Simulation summary

cubic calcium metastannate / rigid-ion Morse (force field) / bulk modulus B0: 159 GPa; vs measured: CaSnO3 (Pnma): bulk modulus 163 GPa (high-pressure diffraction)
trigonal Nb2TaC3(10-10) surface (P-3m1), 11.0-Å-thick slab / PET-MAD-S 1.6 (machine-learned potential) / surface energy per unit area: 3.5 J/m²
Na2Mg2SbP (Cm) / AM05 / directionally averaged hole effective mass (harmonic mean): 0.374 m_e
CuPt-ordered Ga2PAs(11-20) surface, 8.0-Å-thick slab / DFT-PBE / surface energy per unit area: 0.6 J/m²
NaCl-type erbium monophosphide(001) surface, 5.6-Å-thick slab / DFT-r2SCAN (remark: not the ground state) / density of states within about 0.2 eV of the Fermi energy: 2.045 states/eV per atom / degree of spin polarisation around EF: -97.48 % / largest atomic spin magnetic moment: 2.880 Bohr magnetons
tetragonal ZnMg2O3 (I4/mmm) / MS2 / theoretical largest gap near EF: 2.523 eV / theoretical ε(lowest unoccupied) − ε(highest occupied): 2.523 eV
Hf2Ti2NbC4N (Imm2) / DFT-r2SCAN / volume: 11 Å³/atom
C15 Zn2Hf (Fd-3m), point defect O_i^{×}, 24-atom supercell, Zn-rich conditions / DFT-PBEsol / defect formation energy: -3.1 eV